{"formula": "Zn2Cd2SeTe3", "sg": "P-4m2, #115", "xc": "r2SCAN meta-GGA", "cell volume per atom [Å³ per atom]": 30.1}
{"formula": "Co4Si", "sg": "I4/m, #87", "case": "uniaxial [001] strain of -1%", "xc": "MACE-MPA-0 (machine-learned potential)", "cell volume per atom [Å³ per atom]": 10.7}
{"formula": "NbZrN2", "sg": "P4/mmm, #123", "xc": "r2SCAN meta-GGA", "cell volume per atom [Å³ per atom]": 11.4}
{"formula": "gamma-nickel(II) orthosilicate", "case": "(110) plane strained biaxially by -1.6%", "xc": "SevenNet-0 (machine-learned potential)", "cell volume per atom [Å³ per atom]": 9.4, "experimental value": "unstrained Ni2SiO4 (Fd-3m): volume 9.30 Å³/atom (293 K, diffraction)"}
{"formula": "AlB3N4", "sg": "P-4m2, #115", "xc": "DFT (PBEsol)", "cell volume per atom [Å³ per atom]": 6.9}
{"formula": "CaSr2Sb2", "sg": "Cmc21, #36", "xc": "DFT (PBEsol)", "cell volume per atom [Å³ per atom]": 36.0}
{"formula": "SnHf2S6", "sg": "P-3m1, #164", "xc": "r2SCAN+rVV10", "cell volume per atom [Å³ per atom]": 22.6}
{"formula": "Ru5Ta", "sg": "P-62m, #189", "xc": "PET-OMAD-S (machine-learned potential)", "cell volume per atom [Å³ per atom]": 14.0}
{"formula": "YPb2BiO6", "sg": "C2/m", "xc": "DFT-LDA", "cell volume per atom [Å³ per atom]": 14.7}
{"formula": "TiTlLiF6", "sg": "P312, #149", "xc": "r2SCAN+rVV10", "cell volume per atom [Å³ per atom]": 15.4}
{"formula": "BiAgSrBa", "sg": "F-43m, #216", "xc": "r2SCAN meta-GGA", "cell volume per atom [Å³ per atom]": 34.9}
{"formula": "Mo6SiAs", "sg": "Pm-3, #200", "xc": "r2SCAN meta-GGA", "cell volume per atom [Å³ per atom]": 14.8}
{"formula": "BaAg2VS4", "sg": "I222", "xc": "PET-OMat-S (machine-learned potential)", "cell volume per atom [Å³ per atom]": 24.1}
{"formula": "Pt3Rh", "sg": "Pmmm, #47", "xc": "DFT (PBEsol)", "cell volume per atom [Å³ per atom]": 14.7}
{"formula": "HfPdNiCu", "sg": "Pmmm", "xc": "r2SCAN+rVV10", "cell volume per atom [Å³ per atom]": 14.1}
{"formula": "NbAu3Te4", "sg": "P-43m, #215", "case": "(110) plane strained biaxially by -1%", "xc": "r2SCAN meta-GGA", "cell volume per atom [Å³ per atom]": 30.5}
{"formula": "Bi2Fe", "sg": "I4/mcm, #140", "xc": "HISS", "remark": "doubtful", "cell volume per atom [Å³ per atom]": 24.6}
{"formula": "Hf2N2S", "sg": "P-3m1, #164", "case": "uniaxial [0001] strain of +2.25%", "xc": "N12", "cell volume per atom [Å³ per atom]": 13.8}
{"formula": "SrCO3 (strontium carbonate)", "sg": "Imm2, #44", "xc": "DFT-LDA", "cell volume per atom [Å³ per atom]": 12.9, "experimental value": "SrCO3 (Pnma): volume 12.95 Å³/atom (diffraction)"}
{"formula": "SnSi4C5", "sg": "Imm2, #44", "xc": "DFT-LDA", "cell volume per atom [Å³ per atom]": 11.1}
{"formula": "AlGaN2", "sg": "P4/nmm, #129", "xc": "SG4", "cell volume per atom [Å³ per atom]": 8.8}
{"formula": "W2ZrTa3", "sg": "P4/mmm, #123", "case": "uniaxial [001] strain of +2%", "xc": "PET-OMAD-S (machine-learned potential)", "cell volume per atom [Å³ per atom]": 17.7}
{"formula": "Pd2NiSc9", "sg": "Immm, #71", "xc": "PET-OMat-S (machine-learned potential)", "cell volume per atom [Å³ per atom]": 20.9}
{"formula": "Al2PSb", "sg": "Pmc21", "xc": "PET-MAD-S 1.6 (machine-learned potential)", "cell volume per atom [Å³ per atom]": 24.7}
{"formula": "CaC2-type yttrium dicarbide", "case": "uniaxial [110] strain of -1%", "xc": "HISS", "cell volume per atom [Å³ per atom]": 13.7, "experimental value": "unstrained YC2 (I4/mmm): volume 13.95 Å³/atom (diffraction)"}
{"formula": "RbC", "sg": "Immm, #71", "xc": "WC", "cell volume per atom [Å³ per atom]": 29.0}
{"formula": "Zn2SeTe", "sg": "Pmmn, #59", "xc": "r2SCAN meta-GGA", "cell volume per atom [Å³ per atom]": 21.2}
{"formula": "Se (selenium)", "sg": "R-3, #148", "xc": "PET-OMat-S+D3(BJ) (machine-learned potential)", "cell volume per atom [Å³ per atom]": 25.9, "experimental value": "volume 27.51 Å³/atom (diffraction)"}
{"formula": "Be4Te3O", "sg": "P-43m, #215", "xc": "rVV10", "cell volume per atom [Å³ per atom]": 18.1}
{"formula": "LiZnPO4 (lithium zinc phosphate)", "sg": "I-4, #82", "case": "uniaxial [100] strain of +1%", "xc": "optB88-vdW+U", "cell volume per atom [Å³ per atom]": 11.7, "experimental value": "unstrained LiZnPO4 (Cc): volume 12.02 Å³/atom (diffraction)"}
{"formula": "TiSnTaSe6", "sg": "P3m1", "case": "+1% biaxial strain in the (10-10) plane", "xc": "r2SCAN+D3(BJ)", "cell volume per atom [Å³ per atom]": 23.8}
{"formula": "InO (indium monoxide)", "sg": "I4/mmm, #139", "xc": "SCAN", "cell volume per atom [Å³ per atom]": 18.1}